Computed values

## (111) cuprite cuprous oxide surface, d_slab = 4.9 Å
PBEsol results
electron affinity: 4.5 eV
experiment: Cu2O (cuprite, Pn-3m): electron affinity = 3.1 eV (300 K, approximate value)

## (11-20) Ga2CS surface (space group R3m), d_slab = 5.3 Å
HSE06@PBE results
electron affinity: 4.2 eV

## indium gallium aluminum antimonide In2GaAl2Sb5 (space group Imm2), (100) facet, d_slab = 6.8 Å
PBE results
electron affinity: 4.5 eV

## K3Na2Cl5 (space group Immm), (010) surface, 9.1 Å film
PBEsol results
electron affinity: 1.4 eV

## barium tin lead oxide Ba2SnPbO6, (100)-oriented slab, thickness ≈ 9 Å, S substituted for the outermost O
PBEsol results
electron affinity: 6.4 eV

## InGaSeTe (space group P3m1), 2D form, 2-layer
PBE+D3(BJ) results
remark: doubtful
electron affinity: 4.8 eV

## (11-20) Zn5S3Se2 surface (space group R3m), d_slab = 3.8 Å
LDA results
electron affinity: 3.4 eV

## Bi2As2S3Te3, sheet
HSE06 results
remark: doubtful
electron affinity: 5.3 eV

## Si2GeSn (space group R3m), (11-20) surface, 10.2 Å film, hydrogen-capped
r2SCAN results
electron affinity: 3.5 eV

## (010) beta-LiAsSe2 surface, d_slab = 8.1 Å
HSE06+D3(BJ) results
electron affinity: 4.4 eV

## Sn2S3Se (space group Pm), 2D form, 1-layer slab
HSE06@PBE results
remark: doubtful
electron affinity: 5.1 eV

## gallium aluminum arsenide GaAlAs2 (space group Pmn2_1), (100) facet, d_slab = 6.1 Å
LDA results
electron affinity: 4.6 eV

## CaBiS2F, sheet
LDA results
electron affinity: 4.6 eV

## BiPTa2O4S4 (space group Cm), 2D form, 1-layer slab
HSE06 results
remark: doubtful
electron affinity: 3.7 eV

## (100) gallium niobate surface (space group I-4m2), d_slab = 7.6 Å
BLYP results
electron affinity: 4.0 eV

## (10-10) wurtzite indium arsenide surface (space group P6_3mc), d_slab = 3.7 Å
r2SCAN+rVV10 results
electron affinity: 3.6 eV
experiment: InAs (zincblende, F-43m): electron affinity = 4.9 eV (298 K)

## LiInO2 (space group R-3m), (11-20) surface, 6.4 Å film
LDA results
electron affinity: 4.4 eV

## scandium indium oxide ScInO3 (space group R-3), (0001) facet, d_slab = 4.8 Å
LDA results
electron affinity: 3.4 eV

## Ga2TeSe (space group R3m), 2D form, 2-layer
PBE+D3 results
remark: doubtful
electron affinity: 4.6 eV

## zinc-blende GaP (space group F-43m), (110) surface, 9.7 Å film
PBE results
electron affinity: 4.3 eV
experiment: electron affinity = 3.74 eV ((110) face, photoemission ionisation energy less the band gap)

## (100) Ga5NP3As surface (space group Imm2), d_slab = 5.6 Å
r2SCAN results
electron affinity: 4.9 eV

## aluminum gallium arsenide Al5GaAs6 (space group P31m), (10-10) facet, d_slab = 18.2 Å
PBE results
electron affinity: 3.9 eV

## romarchite (tin monoxide), 2D form, 1-layer slab
optB86b-vdW results
electron affinity: 2.5 eV
experiment: SnO (P4/nmm): electron affinity = 3.8 eV (printed film about 4 nm thick, UPS)

## (11-20) In2AlP2As surface (space group P3m1), d_slab = 4.2 Å
PBE0@PBE results
electron affinity: 3.0 eV